Calculated properties

Ta₄Mo (R3̄m, rhombohedral) was studied in HISS, where its computed band gap E_g equals 0.00 eV.

Within GGA-PBEsol, NbMoRu (P4/nmm, tetragonal) is found to have a computed band gap E_g of 0.00 eV.

Within HISS, RbKBr₂F₂ (Cmcm, orthorhombic) (biaxially strained by +1.5% in the (100) plane) is found to have a computed band gap E_g of 3.98 eV.

Nb₂FePtSn₂ (I4̄2d, tetragonal) (biaxially strained by -1.5% in the (100) plane) was studied in HSE06 hybrid DFT, where its computed band gap E_g equals 1.02 eV.

When unstrained Al2O3 (R-3c) is measured, the band gap is 8.8 eV. Al₂O₃ (R3m, rhombohedral) (biaxially strained by +1.5% in the (0001) plane) was studied in WC, where its computed band gap E_g equals 3.71 eV.

YNiZnSi2 (I-4m2) was studied in GGA-PBEsol, where its computed band gap E_g equals 0.00 eV.

Within N12-SX, Ca3Mg3Ga2 (P-62m) is found to have a computed band gap E_g of 0.00 eV.

When CdCu2SiS4 (Pmn21) is measured, the band gap is 2.45 eV (wurtz-stannite, 300 K, indirect). CdCu2SiS4 (Pmn21) was studied in HSE06 hybrid DFT, where its computed band gap E_g equals 2.34 eV.

Within HSE06+D3(BJ), W4Se5STe2 (P1) is found to have a computed band gap E_g of 1.15 eV.

Within HSE06 hybrid DFT, VTi3C4 (Cmmm) is found to have a computed band gap E_g of 0.00 eV.

RbAlC₂O₆ (R3̄, rhombohedral) was studied in DD-r2SCANH, where its computed band gap E_g equals 9.33 eV.

As measured, MgLi2SnSe4 (orthorhombic) has a band gap of 2.62 eV. MgLi₂SnSe₄ (I4̄, tetragonal) was studied in GGA-PBEsol, where its computed band gap E_g equals 1.76 eV.

Nb₃Mn (Cmmm, orthorhombic) was studied in DFT-LDA, where its computed band gap E_g equals 0.00 eV.

Rb2AuCuSe2 (C2/m) was studied in DD-r2SCANH, where its computed band gap E_g equals 3.12 eV.

Within LAK, Ag₄Cd₂Si₂Se₇S (Pm, monoclinic) is found to have a computed band gap E_g of 1.21 eV.

SrGaAlS₄ (P4/nbm, tetragonal) (using the BaGaAlS₄ cell parameters) was studied in LAK, where its computed band gap E_g equals 3.62 eV.

Experiment gives Be2Ru (phase not stated) a band gap of 0 eV (a metal, no gap). Be₂Ru (P6₃/mmc, hexagonal) was studied in PBEsol+SOC, where its computed band gap E_g equals 0.00 eV.

Zr₂VAl₃ (R3̄m, rhombohedral) was studied in HSE06 hybrid DFT, where its computed band gap E_g equals 0.00 eV.

MgRuPdIn (F-43m) (-1.6% biaxial strain in the (111) plane) was studied in DFT-LDA, where its computed band gap E_g equals 0.00 eV.

In experiments on BaSnO3 (Pm-3m), the band gap is 3.0 eV. Within TPSS, cubic perovskite BaSnO₃ is found to have a computed band gap E_g of 0.84 eV.

Within HSE06 hybrid DFT, Ba₂CaMg₆Sb₆ (P3̄1m, trigonal) is found to have a computed band gap E_g of 1.42 eV.

MgLa2TiO6 (P21/c) was studied in HSE06 hybrid DFT, where its computed band gap E_g equals 5.01 eV.

SnPbAuI₇ (P1, triclinic) was studied in HSEsol, where its computed band gap E_g equals 1.34 eV.

BaTiN₂ (I4̄2d, tetragonal) was studied in HISS, where its computed band gap E_g equals 3.13 eV.

Within HSE06 hybrid DFT, Cs₃TeO₄H (P4̄3m, cubic) is found to have a computed band gap E_g of 2.01 eV.

Cd₂SeTe (R3m, rhombohedral) (under uniaxial strain of +2% in the [0001] direction, other dimensions fixed) was studied in HSE06 hybrid DFT, where its computed band gap E_g equals 0.95 eV.

K2TeO4 (I4/mmm) was studied in PBEsol0, where its computed band gap E_g equals 3.72 eV.

Within r2SCAN meta-GGA, Ba₂ZrGeO₆ (P4/mmm, tetragonal) (using the Ba₂ZrSnO₆ cell parameters) is found to have a computed band gap E_g of 1.65 eV.

CdAlAsS (R3m, rhombohedral) (using the CdGaAsS cell parameters) was studied in GGA-PBEsol, where its computed band gap E_g equals 1.14 eV.

Within HSE06 hybrid DFT, Pd₃FeCu₂ (P4/mmm, tetragonal) is found to have a computed band gap E_g of 0.00 eV.

Within MGGAC, YScO2 (R-3m) (at 12 GPa) is found to have a computed band gap E_g of 0.00 eV.

Within HSE06 hybrid DFT, Zn₂HfO₄ (Cmmm, orthorhombic) is found to have a computed band gap E_g of 3.96 eV.